Q: What does GGA-PBEsol give for a (010)-oriented surface of ZrMoP$_{2}$ in Imm2 (film 6.8 angstroms in thickness)?
A: The computed energy gap is 0.00 eV.

Task: estimate the GGA-PBEsol result for Bi at the Mn position in MgMnSeTe in Pm (1 of 8 replaced).
Answer: energy of substitution 0.62 eV

Q: What does PBE+D3(BJ) give for Au at the Cd position (site 1 of 2) in ordered Cd$_{0.5}$Zn$_{0.5}$S in P3m1 (25% Au-doped)?
A: The computed E$_{LUMO}$ − E$_{HOMO}$ is 0.000 eV.

In experiments on InAs0.5Sb0.5 (alloy, zinc blende, F-43m), the band gap is 0.11 eV (film, 5 K, magneto-infrared transmission).
Q: What does HSEsol give for a (11-20)-oriented surface of ordered InAs$_{0.5}$Sb$_{0.5}$ in P3m1 (film 4.5 angstroms in thickness)?
A: The computed energy gap is 2.15 eV.

Q: What does GGA-PBEsol give for K3TlCl4 in Pm-3m?
A: The atomic volume is 30.4 Å³/atom.

Task: estimate the GGA-PBEsol result for a (010)-oriented surface of Lu$_{2}$AlGaB$_{8}$ in Amm2 (film 13.8 angstroms in thickness).
Answer: D(E) averaged from about 0.2 eV below to about 0.2 eV above E$_{F}$ 0.270 states/eV per atom

Task: estimate the DFT-LDA result for B at the C position in ordered Hf$_{0.5}$Zr$_{0.5}$C in R-3m (1 of 14 replaced) (remark: doubtful: it includes the strain energy of another functional's geometry).
Answer: energy of substitution 1.13 eV

Q: What does r2SCAN meta-GGA give for Hg$_{3}$Zn$_{2}$CdS$_{3}$Se$_{3}$ in P31m?
A: The ΔH$_{f}$ is -0.54 eV per atom.